{"formula": "6H-CdI₂", "sg": "P3m1, #156", "expt.": "CdI2 (R-3m): volume 35.47 Å³/atom (diffraction)", "xc": "PBE+D3(BJ)", "atomic volume [Å³ per atom]": 35.4}
{"formula": "Nb4N5", "sg": "I4/m", "case": "(001) surface, 8.6 Å film", "xc": "DFT (PBE)", "surface formation energy [J m⁻²]": 1.30}
{"formula": "GeSi₂C₂Sn", "sg": "P3m1, #156", "case": "neutral point defect V_Ge (site 1 of 2), 48-atom cell, from the pure elements", "xc": "PW91", "remark": "doubtful: it includes the strain energy of another functional's geometry", "defect formation enthalpy ΔHf [eV]": -1.25}
{"formula": "wurtzite GaP", "sg": "P6₃mc, #186", "case": "(101̄0) facet, 6.6 Å film", "expt.": "GaP (wurtzite, P63mc): band gap 2.13 eV (nanostructure, 4 K)", "xc": "PBE0@PBE", "calculated bandgap [eV]": 2.87}
{"formula": "ZrN", "sg": "P-3m1", "case": "S substituting for N, 1 in 18", "xc": "DFT-LDA", "remark": "doubtful: it includes the strain energy of another functional's geometry", "substitution energy E_sub [eV]": 1.77}
{"formula": "L10 FePt", "sg": "P4/mmm, #123", "case": "(1 1 0) facet, 11.4 Å film", "xc": "LDA (VWN)", "magnetization M [Bohr magnetons per atom]": 1.64}
{"formula": "CaHfO2F2", "sg": "R3m", "case": "(11-20) surface, 7.3 Å film", "xc": "DFT-LDA", "VBM depth below vacuum [eV]": 6.35}
{"formula": "beta-Pd₂As", "case": "point defect Ge_As (site 1 of 2), 16.7% Ge", "xc": "AM05", "electronic DOS in a window of about ±0.4 eV centered on the Fermi energy [states/eV per atom]": 0.473}